First-principles data

Cd4 Hg1 S2 Te3 (Cm), ε_biax = +2% in the (100) plane by MACE-MPA-0 (machine-learned potential) -> strain energy Es 4.687 meV per atom, average in-plane stress (tensile positive) 1.159 GPa
Cu4ICl3 (P-43m), -1% biaxial strain in the (111) plane by r2SCAN -> min. optical phonon freq. at Γ (imag. as negative) 35.82 cm-1
Pb3 Se3 Sn1 Te1 (Pm) by rev-vdW-DF2 -> average volume per atom 30.4 Å^3/atom
Ta2O5 (tantalum(V) oxide) (C2/m) by RPBE -> computed Eg^dir 3.294 eV; vs expt.: Ta2O5 (Amm2): band gap 4.0 eV (powder, diffuse reflectance)
Ba2TiSnO6 (P4mm), -0.5% biaxial strain in the (001) plane by HSEsol -> computed Eg^dir 4.343 eV
Hg1 Se2 Zn1 (P3m1) by LDA -> average volume per atom 24.6 Å^3/atom
gray elemental selenium by PET-MAD-S 1.6 (machine-learned potential) -> average volume per atom 31.3 Å^3/atom; vs expt.: volume 26.10 Å³/atom (diffraction)
TaP (tantalum monophosphide) (I41md), uniaxial strain ε = -4.5% along [100] by LDA (remark: without LO-TO splitting) -> ω_max(Γ) 419 cm-1; vs expt.: unstrained TaP (I41md): highest zone-centre phonon 411 cm⁻¹ (single crystal, Raman at room temperature)